DFT results

Cu3Si2 in R-3c by r2SCAN → cell volume per atom 13.6 Å3/atom
rhombohedral BS by r²SCAN+rVV10 → formation enthalpy -0.49 eV/atom
rhombohedral MoS2, temperature: 300 by Boltzmann equation in r²SCAN+rVV10 → direction-averaged lattice thermal conductivity κL at room temperature from dispersion-corrected r2SCAN 68.2 W/m-K, minimum principal component of κph(300 K) from the BTE at the r²SCAN level 3.23 W/m-K, r2SCAN Boltzmann-transport lattice thermal conductivity anisotropy (highest/lowest direction) at room temperature 31.18, mean relative phonon linewidth at room temperature (BTE, r2SCAN) 0.20 %, proportion of κL due to wave-like phonon tunnelling at room temperature (Boltzmann equation, r2SCAN) 0.04 %; vs measured: MoS2 (P63/mmc): thermal conductivity 52 W/(m K) (298 K, few-layer)
K3Li4Lu7O16Sn in R3m by HSE06 → cell volume per atom 14.2 Å3/atom
B4Hf in P4/mbm by PBEsol → cell volume per atom 9.1 Å3/atom
pyrochlore La2Hf2O7 in Fd-3m by r2SCAN → lattice thermal conductivity κa at room temperature from r2SCAN BTE calculations 2.75 W/m-K, phonon thermal conductivity along b at room temperature from r²SCAN Boltzmann transport calculations 2.75 W/m-K, κph ∥ c (300 K, BTE, r2SCAN) 2.75 W/m-K, cutoff MFP giving half of the total lattice thermal conductivity at room temperature by the BTE with the r2SCAN meta-GGA 19.6 nm, mean κ_lat at room temperature with no phonon–isotope scattering (r2SCAN phonon BTE) 2.75 W/m-K, four-phonon (4ph) share of scattering among the phonons responsible for heat transport at room temperature from the Peierls–Boltzmann equation in r2SCAN 16.0 %
B20 GeRh by r2SCAN → cell volume per atom 14.8 Å3/atom; vs measured: GeRh (Pnma): volume 15.01 Å³/atom (diffraction)
MgPd5S in P4/mmm by r2SCAN → ⟨ε2^inter⟩ (λ = 800–2500 nm) 40.1, spectrally averaged (700–1350 nm) volume-normalised absorption of a small nanosphere in water 2.8 μm² per μm³, spectrally averaged (400–700 nm) volume-normalised absorption of a small nanosphere in water 17.8 μm² per μm³
(211) SbTa2W surface in P4_2/mmc by r²SCAN+rVV10 → work function φ 4.07 eV
FePaSb in F-43m by HSE06 → calculated band-gap energy 0.13 eV
tetragonal O3PbTi in P4mm, temperature: 300 by r2SCAN → highest principal lattice thermal conductivity (LTC) at room temperature from an r2SCAN phonon BTE calculation 6.63 W/m-K, mean κ_lat at room temperature with no phonon–isotope scattering (r2SCAN phonon BTE) 5.75 W/m-K, four-phonon (4ph) share of scattering among the phonons responsible for heat transport at room temperature from the Peierls–Boltzmann equation in r2SCAN 15.6 %, cutoff MFP giving half of the total lattice thermal conductivity at room temperature by the BTE with the r2SCAN meta-GGA 25.8 nm, lattice thermal conductivity κa at room temperature from r2SCAN BTE calculations 6.63 W/m-K, phonon thermal conductivity along b at room temperature from r²SCAN Boltzmann transport calculations 6.63 W/m-K; vs measured: thermal conductivity 2 W/(m K) (single crystal)
Ca3O8Sc4 in Cmcm by r2SCAN → crystal density 3.93 g/cc, E_hull (compound itself excluded from the hull) 72 meV per atom, cohesive energy 6.38 eV/atom, Fermi-level density of states 0.22 per eV per atom
ScAl7N8 in Pm by r2SCAN → calculated band-gap energy 3.95 eV
CoAlO3 in R-3 by r²SCAN+U → bulk modulus B0 263 GPa
LiCuBe7 in I41md by r2SCAN → shear modulus μ 133 GPa, Young modulus 284 GPa
Cu3Ga2CrO6 in P63/mcm by r²SCAN+U → magnetization M 0.00 μ_B/atom